Within HSE06, Ni4CoO8 [No. 12] is found to have a static dielectric constant of 11.
Sr2Ge3O8 [No. 12] was studied in r2SCANh, where its static dielectric constant equals 11.
ordered Mg0.5Hg0.5S [No. 122] was studied in HSEsol, where its static dielectric constant equals 10.
Within r²SCAN, ordered Sc0.5Al0.5N [No. 26] is found to have a static dielectric constant of 12.
Within HSE06, ScInS3 [No. 141] is found to have a static dielectric constant of 12.
Within HSE06, La3YO6 [No. 148] is found to have a static dielectric constant of 16.
Within B3LYP, PbZr2O6 [No. 162] is found to have a static dielectric constant of 28.
Hf3SnO8 [No. 3] was studied in HSE06, where its static dielectric constant equals 18. In the lab, Hf3SnO8 (alloy, Pbcn) shows a static permittivity of 13 (dielectric measurement).
KGaTe2 [No. 122] was studied in HSE06+D3, where its static dielectric constant equals 10.
Within r2SCANh, CuZn3InS5 [No. 20] is found to have a static dielectric constant of 9.
Li2SrGeTe4 [No. 121] was studied in r²SCAN, where its static dielectric constant equals 12.
Within r2SCAN+U, with HSE06's ε∞, ZnV3O8 [No. 45] is found to have a static dielectric constant of 12.
melilite-type Ba2CuGe2O7 was studied in r2SCAN+U, with HSE06's ε∞, where its static dielectric constant equals 10. When Ba2CuGe2O7 (P-421m) is measured, the static permittivity is 9.43 (polycrystal, 97% dense, Hakki-Coleman resonator).
Sr3GaN3 [P63/m] was studied in r²SCAN, where its static dielectric constant equals 14.
Within HSEsol, CsRb2LuTe3 [No. 12] is found to have a static dielectric constant of 7.
ordered Mg0.8Zn0.2Se [No. 160] was studied in HSEsol, where its static dielectric constant equals 7.